crystal, symmetry, case, lab value, theory, remark, result
tetragonal LiSr₂PO, "P4/mmm, No. 123", -, -, PBEsol, -, bulk modulus 60 GPa
hexagonal Ir₂B₃, "P6₃/mmc, No. 194", -, -, LDA, -, density of states within about 0.2 eV of the Fermi level 0.231 states/eV per atom
tetragonal BaCaW₂O₈, "I4̄, No. 82", -, -, r2SCAN, doubtful, hole mass (harmonic mean over directions) 2.461 m_e
SC16 GaAs, Pa-3, +3% uniaxial strain along [001], "unstrained GaAs (F-43m): highest zone-centre phonon = 269.1 cm⁻¹ (polycrystal, 295 K, micro-Raman)", LDA, without LO-TO splitting, highest zone-center phonon 250 cm⁻¹
tetragonal SrNi₂As₂, "I4/mmm, No. 139", "(100) biaxial strain, ε∥ = +3%, ε⊥ = 0", -, r2SCAN, without LO-TO splitting, highest zone-center phonon 237 cm⁻¹
rhombohedral Sc₂Rh₃Ge, "R3̄m, No. 166", -, -, MACE-MPA-0 (machine-learned potential), -, shear modulus (Hill average) 53.81 GPa; Young's modulus (Hill average) 143.6 GPa; elastic constant C11 238.5 GPa; elastic constant C12 87.88 GPa; elastic constant C13 99.08 GPa; elastic constant C33 253.5 GPa
monoclinic Sr₂Pb₄Sb₃As, "Cm, No. 8", -, -, LAK, -, calculated band gap 0.33 eV
ScHf2Ir3, P4/mmm, -, -, HSE06, -, lowest optical phonon at the zone centre (negative if imaginary) 58.69 cm⁻¹